Crystal & Symmetry & Case & Theory & Remark & Result & observed \\
\hline
hafnon (HfSiO4) & - & - & revTPSS & - & calculated largest E_g near the Fermi energy 5.554 eV; calculated gap between the highest occupied and lowest unoccupied levels 5.554 eV & HfSiO4 (amorphous): band gap = 6.0 eV \\
Ga2CS & R3m, rhombohedral & neutral native Ga interstitial (Ga_i), periodic cell with 28 atoms & SCAN & - & calculated largest E_g near the Fermi energy 0.595 eV; calculated gap between the highest occupied and lowest unoccupied levels 0.000 eV & - \\
InGaN2 & P3m1, trigonal & - & HSE06+D3(BJ) & - & calculated largest E_g near the Fermi energy 1.329 eV; calculated gap between the highest occupied and lowest unoccupied levels 1.329 eV & In0.5Ga0.5N (alloy, wurtzite, P63mc): band gap = 1.75 eV (film, 295 K, optical absorption) \\
Mo4S5Se3 & P3m1 & As substituting for Se (site 2 of 3), 1 in 9 & DFT-LDA & - & calculated largest E_g near the Fermi energy 0.379 eV; calculated gap between the highest occupied and lowest unoccupied levels 0.000 eV & - \\
MgZnO2 & R-3m, rhombohedral & neutral Mg-on-Zn antisite (Mg_Zn), periodic cell with 52 atoms & HSE06 hybrid DFT & - & calculated largest E_g near the Fermi energy 4.559 eV; calculated gap between the highest occupied and lowest unoccupied levels 4.559 eV & MgZnO2 (alloy, P63mc): band gap = 4.5 eV (film) \\
HfZr3O8 & Pmm2, orthorhombic & - & DFT (PBE) & - & calculated largest E_g near the Fermi energy 4.173 eV; calculated gap between the highest occupied and lowest unoccupied levels 4.173 eV & - \\
Cd2HgSeTe2 & P3m1, trigonal & neutral Te monovacancy (V_Te) (next to 3 Cd and 1 Hg), periodic cell with 24 atoms & HSE06+D3(BJ) & - & calculated largest E_g near the Fermi energy 1.069 eV; calculated gap between the highest occupied and lowest unoccupied levels 1.069 eV & - \\
SrTiO3 & Cm, monoclinic & vanadium at the Ti position, 25% V doping, +0.75% biaxial strain in the (11-20) plane & SCAN & - & calculated largest E_g near the Fermi energy 0.912 eV; calculated gap between the highest occupied and lowest unoccupied levels 0.680 eV & undoped SrTiO3 (perovskite, Pm-3m): band gap = 3.3 eV \\
MgCdS2 & R3m, rhombohedral & As at the S position (As_S) (next to 3 Cd and 1 Mg), 1 out of 14 & DFT (PBE) & - & calculated largest E_g near the Fermi energy 1.302 eV; calculated gap between the highest occupied and lowest unoccupied levels 0.000 eV & - \\
inverse perovskite LiBaF3 & - & - & PBE+D4 & - & calculated largest E_g near the Fermi energy 6.637 eV; calculated gap between the highest occupied and lowest unoccupied levels 6.637 eV & optical gap = 10.08 eV (single crystal, VUV absorption edge) \\
spinel ZnIn2O4 & - & - & r2SCAN meta-GGA & - & calculated largest E_g near the Fermi energy 1.918 eV; calculated gap between the highest occupied and lowest unoccupied levels 1.918 eV & - \\
SnGeSi2O8 & Immm, orthorhombic & Al at the Si position (Al_Si), 25% Al doping & DFT (PBEsol) & - & calculated largest E_g near the Fermi energy 2.541 eV; calculated gap between the highest occupied and lowest unoccupied levels 0.000 eV & - \\
MgZn2O3 & R3, rhombohedral & Al at the Zn position (Al_Zn) (site 2 of 2), 1 out of 8 & MS2 & - & calculated largest E_g near the Fermi energy 1.419 eV; calculated gap between the highest occupied and lowest unoccupied levels 0.000 eV & MgZn2O3 (alloy, P63mc): band gap = 3.99 eV (film, optical transmission) \\
In3Ga2AlN6 & Cm, monoclinic & Hg at the Ga position (Hg_Ga) (site 1 of 2), 1 out of 6 & BLYP+D3 & doubtful: a missing or small moment may come from starting with too little spin, or none & calculated largest E_g near the Fermi energy 0.612 eV; calculated gap between the highest occupied and lowest unoccupied levels 0.000 eV & - \\
In2PAs & R3m, rhombohedral & - & B3LYP & - & calculated largest E_g near the Fermi energy 0.629 eV; calculated gap between the highest occupied and lowest unoccupied levels 0.629 eV & - \\
Ba3Ti2O7 & Fmm2, orthorhombic & N at the O position (N_O) (site 3 of 3), 1 out of 14 & DFT (PBE) & doubtful & calculated largest E_g near the Fermi energy 0.941 eV & - \\
GaAlS3 & R3c & neutral S-on-Al antisite, 40-atom cell & r2SCAN+D3(BJ)-ATM & - & calculated largest E_g near the Fermi energy 0.575 eV; calculated gap between the highest occupied and lowest unoccupied levels 0.451 eV & - \\
BiSb5Te9 & P1 & neutral Te vacancy (site 4 of 9), 30-atom cell & HSE06 hybrid DFT & - & calculated largest E_g near the Fermi energy 0.676 eV; calculated gap between the highest occupied and lowest unoccupied levels 0.676 eV & - \\
spinel Ge2SiN4 & - & neutral Si-on-Ge antisite (Si_Ge), periodic cell with 28 atoms & DFT-LDA & - & calculated largest E_g near the Fermi energy 1.708 eV; calculated gap between the highest occupied and lowest unoccupied levels 1.708 eV & - \\
orthorhombic FeS2 & - & neutral S monovacancy (V_S), periodic cell with 24 atoms & HSE06 hybrid DFT & - & calculated largest E_g near the Fermi energy 1.693 eV; calculated gap between the highest occupied and lowest unoccupied levels 1.693 eV & - \\
PbCdSSe & R3m, rhombohedral & neutral native S interstitial (S_i), periodic cell with 28 atoms & rev-vdW-DF2 & - & calculated largest E_g near the Fermi energy 0.718 eV; calculated gap between the highest occupied and lowest unoccupied levels 0.718 eV & - \\
GeSi5N8 & Pm, monoclinic & - & HSE06 hybrid DFT & - & calculated largest E_g near the Fermi energy 5.631 eV; calculated gap between the highest occupied and lowest unoccupied levels 5.631 eV & - \\
Al3GaN4 & P3m1, trigonal & - & r2SCAN meta-GGA & - & calculated largest E_g near the Fermi energy 3.652 eV; calculated gap between the highest occupied and lowest unoccupied levels 3.652 eV & Al0.75Ga0.25N (alloy, wurtzite, P63mc): band gap = 5.25 eV (film, 300 K, deep-UV photoluminescence) \\
W2S3Te & P3m1, trigonal & - & r2SCAN+rVV10 & - & calculated largest E_g near the Fermi energy 0.546 eV; calculated gap between the highest occupied and lowest unoccupied levels 0.546 eV & - \\